Task: estimate the r2SCAN+rVV10 result for C$_{3}$H$_{9}$BF$_{3}$P (P2$_{1}$/m) (remark: without LO-TO splitting).
Answer: highest optical phonon frequency at Γ 3149 cm^-1

Q: What does r2SCAN+U give for F2 Mn1 O1 (P2$_{1}$/c) (remark: without LO-TO splitting)?
A: The highest optical phonon frequency at Γ is 1352 cm^-1.

Q: What does r²SCAN give for Ba3 Nb1 O6 (P1) (remark: without LO-TO splitting)?
A: The highest optical phonon frequency at Γ is 728 cm^-1.

Task: estimate the r²SCAN result for AuCu3-type ScIn$_{3}$ (Pm-3m) (remark: without LO-TO splitting).
Answer: highest optical phonon frequency at Γ 191 cm^-1

Task: estimate the r2SCAN+U result for Co1 F1 Li1 O4 S1 (P-1) (remark: without LO-TO splitting).
Answer: highest optical phonon frequency at Γ 1174 cm^-1

Q: What does r2SCAN+rVV10 give for Al5 Au1 Te8 (P-42m) (remark: without LO-TO splitting)?
A: The highest optical phonon frequency at Γ is 363 cm^-1.

Q: What does r²SCAN give for Ag1 F7 In2 (R-3m) (remark: without LO-TO splitting)?
A: The highest optical phonon frequency at Γ is 575 cm^-1.

Task: estimate the r²SCAN result for ordered Sn$_{0.5}$Ge$_{0.5}$F$_{3}$ (Fm-3m) (remark: has imaginary modes; without LO-TO splitting).
Answer: highest optical phonon frequency at Γ 622 cm^-1

Q: What does r²SCAN give for O5 Sc2 Sr2 (C2/m) (remark: has imaginary modes; without LO-TO splitting)?
A: The highest optical phonon frequency at Γ is 610 cm^-1.

Task: estimate the r2SCAN+rVV10 result for Cl7 Cs2 Nb3 O5 (C2/c) (remark: without LO-TO splitting).
Answer: highest optical phonon frequency at Γ 935 cm^-1

Q: What does r²SCAN give for NdBi2O4I (P4/mmm) (remark: without LO-TO splitting)?
A: The highest optical phonon frequency at Γ is 514 cm^-1.

Task: estimate the r²SCAN result for Fe1 Ge1 O1 (Amm2) (remark: has imaginary modes; without LO-TO splitting).
Answer: highest optical phonon frequency at Γ 451 cm^-1

Q: What does r²SCAN give for cubic Rb$_{2}$KGaF$_{6}$ (remark: has imaginary modes; without LO-TO splitting)?
A: The highest optical phonon frequency at Γ is 549 cm^-1.

Q: What does r²SCAN give for AgZnPS4 (Pna21) (remark: without LO-TO splitting)?
A: The highest optical phonon frequency at Γ is 566 cm^-1.

Task: estimate the r²SCAN result for barite-type BaSeO$_{4}$ (remark: without LO-TO splitting).
Answer: highest optical phonon frequency at Γ 935 cm^-1

Task: estimate the r²SCAN result for Sr2CaAl2P4 (C2/m) (remark: without LO-TO splitting).
Answer: highest optical phonon frequency at Γ 461 cm^-1

Task: estimate the r²SCAN result for Cs2Zn3O4 (Ibam) (remark: without LO-TO splitting).
Answer: highest optical phonon frequency at Γ 535 cm^-1

Q: What does r2SCAN+U give for LiMnF$_{4}$·H$_{2}$O (Pnma) (remark: without LO-TO splitting)?
A: The highest optical phonon frequency at Γ is 3748 cm^-1.

Task: estimate the r2SCAN+rVV10 result for B1 F1 S1 (P2$_{1}$/m) (remark: without LO-TO splitting).
Answer: highest optical phonon frequency at Γ 1266 cm^-1

Q: What does r²SCAN give for Ag2 Ca1 F8 (P4/mcc) (remark: without LO-TO splitting)?
A: The highest optical phonon frequency at Γ is 635 cm^-1.

Q: What does r²SCAN give for Ba2Cu(OH)6 (P21/c) (remark: without LO-TO splitting)?
A: The highest optical phonon frequency at Γ is 3710 cm^-1.

Q: What does r²SCAN give for Ba3 Ir1 O6 Y1 (R-3c) (remark: without LO-TO splitting)?
A: The highest optical phonon frequency at Γ is 552 cm^-1.

Q: What does r²SCAN give for Bi3 Cu1 S6 Sr1 (Pmc2$_{1}$) (remark: without LO-TO splitting)?
A: The highest optical phonon frequency at Γ is 299 cm^-1.

Q: What does r²SCAN give for ZnGaF5 (Immm) (remark: has imaginary modes; without LO-TO splitting)?
A: The highest optical phonon frequency at Γ is 678 cm^-1.

Q: What does r²SCAN give for N3 W1 Y1 (R3c) (remark: without LO-TO splitting)?
A: The highest optical phonon frequency at Γ is 984 cm^-1.

Q: What does r²SCAN give for Ni2In-type CaF$_{2}$ (remark: has imaginary modes; without LO-TO splitting)?
A: The highest optical phonon frequency at Γ is 426 cm^-1.
As measured, CaF2 (fluorite, Fm-3m) has a highest zone-centre phonon of 323 cm⁻¹ (single crystal, 300 K, Raman spectroscopy).

Task: estimate the r²SCAN result for Al4 Fe1 Mn3 (P4/mmm) (remark: has imaginary modes; without LO-TO splitting).
Answer: highest optical phonon frequency at Γ 334 cm^-1

Task: estimate the r²SCAN result for Ba1 Cu1 F1 Te1 (P4/nmm) (remark: has imaginary modes; without LO-TO splitting).
Answer: highest optical phonon frequency at Γ 249 cm^-1

Q: What does r²SCAN give for Ba1 O6 Ru1 Te1 (P312) (remark: without LO-TO splitting)?
A: The highest optical phonon frequency at Γ is 670 cm^-1.

Task: estimate the r²SCAN result for Mg1 O1 (P6$_{3}$/mmc) (remark: without LO-TO splitting).
Answer: highest optical phonon frequency at Γ 719 cm^-1
Measurements on Mg1 O1 (rocksalt, Fm-3m) find a highest zone-centre phonon of 396.5 cm⁻¹ (single crystal, 295 K, infrared reflectance).

Task: estimate the r²SCAN result for Ba$_{2}$YCu$_{4}$O$_{8}$ (Y124) (remark: without LO-TO splitting).
Answer: highest optical phonon frequency at Γ 613 cm^-1

Q: What does r²SCAN give for Sc1 Se2 (C2/m) (remark: without LO-TO splitting)?
A: The highest optical phonon frequency at Γ is 294 cm^-1.